CoFe3N4 (space group P-43m) by r2SCAN => lattice parameter a 4.209 angstrom, calculated density 6.292 g cm⁻³, average nearest-neighbor distance 1.818 angstrom
Ti3Zr3CN2 (space group P31m) by r2SCAN => lattice parameter a 5.475 angstrom, c-axis lattice parameter 5.091 angstrom, calculated density 5.746 g cm⁻³, average nearest-neighbor distance 2.168 angstrom
wolframite indium tantalate, +2% biaxial strain parallel to (010) by r2SCAN => lattice parameter a 4.946 angstrom, lattice parameter b 5.696 angstrom, c-axis lattice parameter 5.283 angstrom, calculated density 8.031 g cm⁻³, average nearest-neighbor distance 1.978 angstrom, shortest In–neighbor distance in the first coordination shell 2.150 angstrom; vs expt.: InTaO4 (wolframite, P2/c): a = 4.826, b = 5.775, c = 5.155 Å (powder XRD, on the paper's own axes)
ScRbO2 (space group R-3m) by PBEsol => lattice parameter a 3.240 angstrom, c-axis lattice parameter 19.05 angstrom, calculated density 4.672 g cm⁻³, average nearest-neighbor distance 2.321 angstrom; vs expt.: a = 3.25, c = 19.2 Å (powder, X-ray diffraction)
Cd3MnS3Se (space group Amm2), -1% biaxial strain in the (001) plane by PBEsol => lattice parameter a 4.078 angstrom, lattice parameter b 8.140 angstrom, c-axis lattice parameter 11.78 angstrom, calculated density 4.818 g cm⁻³, average nearest-neighbor distance 2.476 angstrom, shortest S–neighbor distance in the first coordination shell 2.403 angstrom
Sc2STe2 (space group R-3m), -0.8% biaxial strain parallel to (0001) by r2SCAN+rVV10 => lattice parameter a 3.895 angstrom, c-axis lattice parameter 29.50 angstrom, calculated density 4.846 g cm⁻³, average nearest-neighbor distance 2.777 angstrom, shortest S–neighbor distance in the first coordination shell 2.755 angstrom, d_max from S to its first coordination shell 2.755 angstrom
Cu2CsBr3 (space group Cmcm) by PBEsol => lattice parameter a 10.39 angstrom, lattice parameter b 12.76 angstrom, c-axis lattice parameter 5.240 angstrom, calculated density 4.782 g cm⁻³, average nearest-neighbor distance 2.618 angstrom; vs expt.: a = 9.871, b = 12.348, c = 5.813 Å (diffraction, on the paper's own axes)
TiMoSe2Te2 (space group P3m1), +0.8% biaxial strain in the (0001) plane by r2SCAN+rVV10 => lattice parameter a 3.546 angstrom, c-axis lattice parameter 13.42 angstrom, calculated density 6.330 g cm⁻³, average nearest-neighbor distance 2.625 angstrom, shortest Se–neighbor distance in the first coordination shell 2.539 angstrom, d_max from Se to its first coordination shell 2.574 angstrom
GaAl3N2As2 (space group Cm) by r2SCAN => lattice parameter a 12.95 angstrom, lattice parameter b 3.555 angstrom, c-axis lattice parameter 6.136 angstrom, calculated density 4.346 g cm⁻³, average nearest-neighbor distance 2.077 angstrom, ∠(a, c) of the conventional cell 117.3 degrees
C2H5N7O4 (space group P21/c), at 1.5 GPa by r2SCAN+D3(BJ) => lattice parameter a 7.668 angstrom, lattice parameter b 9.757 angstrom, c-axis lattice parameter 8.292 angstrom, calculated density 2.046 g cm⁻³, average nearest-neighbor distance 1.178 angstrom, shortest N–neighbor distance in the first coordination shell 1.023 angstrom
Hg7Se6Te (space group R3m), at 1.5 GPa by r2SCAN => lattice parameter a 4.376 angstrom, c-axis lattice parameter 75.04 angstrom, calculated density 8.027 g cm⁻³, average nearest-neighbor distance 2.664 angstrom, shortest Se–neighbor distance in the first coordination shell 2.630 angstrom, d_max from Se to its first coordination shell 2.672 angstrom
PbLaAgS2Se (space group Cmcm) by HSE06 => lattice parameter a 4.153 angstrom, lattice parameter b 13.46 angstrom, c-axis lattice parameter 11.21 angstrom, calculated density 6.324 g cm⁻³, average nearest-neighbor distance 2.690 angstrom
RuMo3V4 (space group P4/mmm) by r2SCAN => lattice parameter a 3.040 angstrom, c-axis lattice parameter 12.22 angstrom, calculated density 8.712 g cm⁻³, average nearest-neighbor distance 2.635 angstrom
Ir7Hg (space group Fm-3m), -1% biaxial strain in the (111) plane by r2SCAN => lattice parameter a 7.786 angstrom, calculated density 21.76 g cm⁻³, average nearest-neighbor distance 2.737 angstrom, shortest Hg–neighbor distance in the first coordination shell 2.737 angstrom, d_max from Hg to its first coordination shell 2.768 angstrom, ε_zz (z normal to the (111) plane) 0.695 %
BiZnAg (space group C2/m), +1.2% biaxial strain parallel to (010) by r2SCAN => lattice parameter a 8.210 angstrom, lattice parameter b 4.550 angstrom, c-axis lattice parameter 8.236 angstrom, calculated density 9.162 g cm⁻³, average nearest-neighbor distance 2.751 angstrom, shortest Bi–neighbor distance in the first coordination shell 2.873 angstrom
orthorhombic SiSe2 (space group Ibam), -1.5% biaxial strain in the (001) plane by r2SCAN+D3(BJ) => lattice parameter a 5.855 angstrom, lattice parameter b 9.523 angstrom, c-axis lattice parameter 5.843 angstrom, calculated density 3.793 g cm⁻³, average nearest-neighbor distance 2.280 angstrom, shortest Si–neighbor distance in the first coordination shell 2.280 angstrom; vs expt.: SiSe2 (Ibam): a = 5.998, b = 9.669, c = 5.851 Å (diffraction, on the paper's own axes); unstrained SiSe2 (Ibam): density 3.65 g/cm³